Simulation summary

Ag1 Al6 La1 (P4/mmm, No. 123), keeping the SrAgAl₆ lattice; DFT-r2SCAN; ρ(300 K) 33.2 μΩ·cm
rutile osmium dioxide, under +3.6% shear between [110] and [001]; DFT-r2SCAN; ρ(300 K) 20.3 μΩ·cm; vs expt.: unstrained OsO2 (P42/mnm): resistivity 15 μΩ cm (295 K)
Co1 Ge1 Pt1 Si1 (Pmc2₁, No. 26); DFT-PBEsol; ρ(300 K) 28.6 μΩ·cm
Cu1 W3 (Immm, No. 71); DFT-r2SCAN; ρ(300 K) 28.0 μΩ·cm
Ni1 Si2 Sr1 (R3̄m, No. 166); DFT-r2SCAN; ρ(300 K) 15.6 μΩ·cm
Ni1 Si1 V1 (C2/m, No. 12), keeping the TaNiSi lattice; DFT-PBEsol; ρ(300 K) 61.2 μΩ·cm
IrPtCu2 (P4mm); DFT-PBEsol; ρ(300 K) 14.8 μΩ·cm
copper; DFT-r2SCAN; ρ(300 K) 1.7 μΩ·cm; vs expt.: resistivity 1.67 μΩ cm (fcc, 293 K)
Ni1 Pd2 Sn1 (P4/mmm, No. 123); DFT-PBEsol (remark: doubtful); ρ(300 K) 52.6 μΩ·cm
Y2PtCu (Amm2); DFT-r2SCAN; ρ(300 K) 20.5 μΩ·cm
Ga1 Ru1 Sc1 (Cmcm, No. 63); DFT-r2SCAN (remark: doubtful); ρ(300 K) 56.0 μΩ·cm
B4 Mo2 Ti1 (Immm, No. 71); DFT-PBEsol; ρ(300 K) 11.6 μΩ·cm
Au1 Ba2 Cu1 (Fm3̄m, No. 225); DFT-r2SCAN; ρ(300 K) 29.1 μΩ·cm
Al2 Ga1 Ir1 (Cmcm, No. 63); DFT-r2SCAN; ρ(300 K) 33.3 μΩ·cm
Al3 Ti2 W1 (R3̄m, No. 166); DFT-r2SCAN; ρ(300 K) 39.1 μΩ·cm
Li1 Sb3 Ti2 (P4̄m2, No. 115); DFT-r2SCAN; ρ(300 K) 92.6 μΩ·cm
Ca2 Ga1 Pd3 (R3̄m, No. 166); DFT-PBEsol; ρ(300 K) 14.0 μΩ·cm
Mg2NbRh4In (P4/mmm); DFT-PBEsol; ρ(300 K) 13.3 μΩ·cm
Al1 Nb1 Ni2 (P4/mmm, No. 123); DFT-PBEsol; ρ(300 K) 11.3 μΩ·cm
In1 La1 Sc1 Zn1 (F4̄3m, No. 216); DFT-PBEsol; ρ(300 K) 66.8 μΩ·cm
B1 Rh6 Sc2 (Fm3̄m, No. 225), keeping the Ti₂Rh₆B lattice; DFT-r2SCAN; ρ(300 K) 9.6 μΩ·cm
CaRuIrSi2 (I-4m2); DFT-PBEsol; ρ(300 K) 23.4 μΩ·cm
C1 Ge1 Hf2 (R3m, No. 160); DFT-PBEsol; ρ(300 K) 20.7 μΩ·cm
Au1 Cu4 Zr1 (F4̄3m, No. 216); DFT-r2SCAN; ρ(300 K) 35.8 μΩ·cm
Cu1 Ni1 Ru1 Ta1 (Pmmm, No. 47); DFT-r2SCAN; ρ(300 K) 13.5 μΩ·cm
N4 Ta3 Ti1 (P6̄m2, No. 187), keeping the TiMo₃N₄ lattice; DFT-r2SCAN; ρ(300 K) 37.4 μΩ·cm
Ag1 Al2 Ca1 Zn1 (Imm2, No. 44), keeping the SrAgZnAl₂ lattice; DFT-r2SCAN; ρ(300 K) 20.0 μΩ·cm
Ca1 Ga2 Rh3 (P6/mmm, No. 191); DFT-r2SCAN; ρ(300 K) 19.1 μΩ·cm
Ta3 V1 (P4/mmm, No. 123); DFT-PBEsol; ρ(300 K) 17.6 μΩ·cm
Ga1 La2 Pt1 (Amm2, No. 38); DFT-PBEsol (remark: doubtful); ρ(300 K) 201.6 μΩ·cm
Mg1 Pt7 (Fm3̄m, No. 225); DFT-PBEsol; ρ(300 K) 9.1 μΩ·cm
Al1 Ni2 Zr1 (P6₃/mmc, No. 194); DFT-r2SCAN; ρ(300 K) 23.5 μΩ·cm